How well do first-principles methods describe Mg3Ru2 (P4132)?

Lattice constant a
- calculated, GGA-PBEsol: 6.883 Å
- calculated, GGA-PBE: 6.951 Å
- expt.: 6.929 Å (diffraction)
- expt.: 6.935 Å (293 K, diffraction)

Volume
- calculated, SevenNet-l3i5 (machine-learned potential): 16.87 Å³/atom
- calculated, PET-MAD-S 1.6 (machine-learned potential): 16.36 Å³/atom
- calculated, GGA-PBEsol: 16.3 Å³/atom
- calculated, MACE-MPA-0 (machine-learned potential): 16.88 Å³/atom
- calculated, PET-OMAD-S (machine-learned potential): 16.3 Å³/atom
- calculated, GGA-PBE: 16.79 Å³/atom
- calculated, r²SCAN: 16.5 Å³/atom
- expt.: 16.68 Å³/atom (293 K, diffraction)
- expt.: 16.63 Å³/atom (diffraction)